At the hybrid DFT (HSE06) level, MgO in Fm-3m shows a theoretical lowest direct bandgap of 6.56 eV. Measurements on it find a band gap of 7.8 eV. At the BLYP level, 211 MAX phase Nb2AlC shows a longitudinal acoustic velocity (v_L) of 6.90 km/s, a transverse sound velocity v_t of 4.07 km/s and a Debye temperature θ_D of 541 K. When Nb2AlC (P63/mmc) is measured, the longitudinal speed of sound is 7165 m/s (211 MAX phase), the transverse speed of sound is 4.306 km/s (polycrystal, ultrasonic speeds of sound) and the Debye temperature is 540 K (211 MAX phase, calorimetric). At the r2SCAN+rVV10 level, reedmergnerite (NaSi3BO8) shows an effective isotropic shear modulus μ of 51.1 GPa, a polycrystalline Young's modulus E of 126 GPa, a polycrystalline Poisson's ratio ν of 0.235, a C11 of 231 GPa, a C12 of 14.4 GPa and a C13 of 52.7 GPa. According to r2SCAN+rVV10, antifluorite K2S has a length of lattice vector a of 7.358 Å. As measured, K2S (Fm-3m) has a = 7.391 Å (antifluorite). According to AM05, L12 CrPt3 in Pm-3m has an E_f of -0.23 eV per atom. According to LAK, B2 ZrCo in Pm-3m has a net spin moment of 0.47 μ_B/atom. At the DFT (r2SCAN) level, C1b MnPtSn shows a length of lattice vector a of 6.212 Å. Measurements on it find a = 6.25 Å (cubic half-Heusler, 300 K, powder XRD). At the DFT (r2SCAN) level, bcc Li shows an effective isotropic shear modulus μ of 4.45 GPa, a polycrystalline Young's modulus E of 12.0 GPa, a polycrystalline Poisson's ratio ν of 0.353, a C11 of 14.6 GPa, a C12 of 13.2 GPa and a C13 of 13.2 GPa. Measurements on it find a shear modulus of 4.22 GPa, a Young's modulus of 11 GPa (bcc, 298 K), a Poisson's ratio of 0.36 (bcc, 298 K), a C11 of 13.5 GPa (cubic, single crystal, 298 K, adiabatic) and a C12 of 11.44 GPa (bcc, single crystal, 298 K). According to PBE+D3, 3R-AgGaO2 has a V/N of 12.2 Å3/atom. Measurements on AgGaO2 (Pna21) find a volume of 13.59 Å³/atom (293 K, diffraction). According to DFT (r2SCAN), orthorhombic KIn(TeO3)2 in Pnma has a length of lattice vector a of 13.392 Å, a unit-cell parameter b of 5.844 Å and a lattice parameter c of 8.327 Å. When KIn(TeO3)2 (Pnma) is measured, a = 13.304, b = 5.834, c = 8.251 Å (298 K, diffraction, on the paper's own axes). At the optB86b-vdW level, hexagonal Na3Sb in P63/mmc shows a length of lattice vector a of 5.327 Å and a lattice parameter c of 9.465 Å. When it is measured, a = 5.355, c = 9.496 Å (Na3As type). At the HSEsol level, double perovskite Ca2InNbO6 shows a length of lattice vector a of 5.464 Å, a unit-cell parameter b of 5.668 Å, a lattice parameter c of 9.572 Å and a lattice angle β of 124.97 degrees. According to DFT (r2SCAN), C14 YOs2 has a length of lattice vector a of 5.270 Å and a lattice parameter c of 8.915 Å. Measurements on it find a = 5.307, c = 8.786 Å (MgZn2 type (C14)). According to HSE06+D3, lorandite (TlAsS2) has a theoretical band-gap energy of 2.07 eV. In the lab, it shows a band gap of 2.25 eV (lorandite, single crystal, polarized optical spectroscopy). At the optB86b-vdW level, matlockite-type PbBrF shows a bulk modulus B of 46 GPa. At the r2SCAN with independent particles and HSE06's gap, where absorption reaches 1 per μm level, cubic BaZrO3 (r²SCAN-relaxed geometry) (remark: by direct transitions alone, 0.31 eV above the indirect gap) shows a theoretical optical bandgap (E_g^opt) of 5.00 eV. Measurements on BaZrO3 (Pm-3m) find a band gap of 5.3 eV (cubic perovskite). At the PBE0 level, yttrium aluminum garnet (Y3Al5O12) shows a C33 of 334 GPa, a C44 of 115 GPa and a C66 of 115 GPa. Experiment gives it a C44 of 115.1 GPa (garnet, single crystal, 300 K). According to hybrid DFT (HSE06), zincospiroffite (Zn2Te3O8) has a theoretical band-gap energy of 4.83 eV. Experimentally, it has a band gap of 3.75 eV (single crystal, optical absorption). At the PBE+D3 level, euclase (BeAlSiO4(OH)) shows an ε_s of 6.8. Experiment gives BeAlSiO4(OH) (P21/c) a static permittivity of 6.64 (a mean over directions, by parallel-plate capacitance, on a single crystal). According to BEEF-vdW, chalcostibite CuSbS2 in Pnma (remark: without LO-TO splitting) has an ω_max(Γ) of 316 cm⁻¹. Experimentally, CuSbS2 (orthorhombic chalcostibite, Pnma) has a highest zone-centre phonon of 332 cm⁻¹ (film, Raman spectroscopy). At the PBE+D3 level, cubic RbCaF3 shows a theoretical lowest direct bandgap of 6.68 eV. Measurements on it find a band gap of 10.8 eV (perovskite, impurity luminescence excitation spectrum). At the r2SCANh level, antifluorite Rb2O in Fm-3m shows a theoretical band-gap energy of 2.53 eV. At the r2SCAN0 level, tetragonal BaFeSi4O10 in P4/ncc shows a spin magnetic moment of Fe of 3.50 μB. According to AM05, orthorhombic CsSc(SeO3)2 in Pnma has a theoretical band-gap energy of 4.30 eV. In experiments on it, the optical gap is 5.2 eV (298 K, UV-vis diffuse reflectance). According to revTPSS, zinc-blende CuCl in F-43m has a TO(Γ) frequency of 145 cm⁻¹. When it is measured, the zone-centre TO phonon is 156 cm⁻¹. At the r2SCAN0 level, CsBiGeS4 in P21/c shows an E_f of -0.79 eV per atom. According to AM05, Ba4B11O20F in Cmc21 has a length of lattice vector a of 18.949 Å, a unit-cell parameter b of 10.777 Å and a lattice parameter c of 8.675 Å. Experimentally, Ba4B11O20F (Cmc21) has a = 18.811, b = 10.715, c = 8.603 Å (296 K, diffraction, on the paper's own axes). At the rev-vdW-DF2 level, A15 Cr3Ga shows a net spin moment of 0.00 μ_B/atom. According to AM05, Pb3(B3O7)(NO3) in Pnma has a V/N of 14.1 Å3/atom. As measured, it has a volume of 13.46 Å³/atom (293 K, diffraction). According to revTPSS, tetragonal Bi2O2Se in I4/mmm has an E_f of -1.06 eV per atom. As measured, it has a formation enthalpy of -437.7 kJ/mol (298 K, temperature dependence of measured decomposition pressure). According to optB88-vdW, cubic Na2O in Fm-3m has an E_f of -1.43 eV per atom. In experiments on Na2O (Fm-3m), the formation enthalpy is -99.4 kcal/mol, or -1.44 eV/atom (anti-fluorite, 298 K). At the hybrid DFT (HSE06) level, SeO2 in P42/mbc shows a V/N of 15.7 Å3/atom. Experimentally, SeO2 (P42/mbc) has a volume of 14.65 Å³/atom (173 K, diffraction).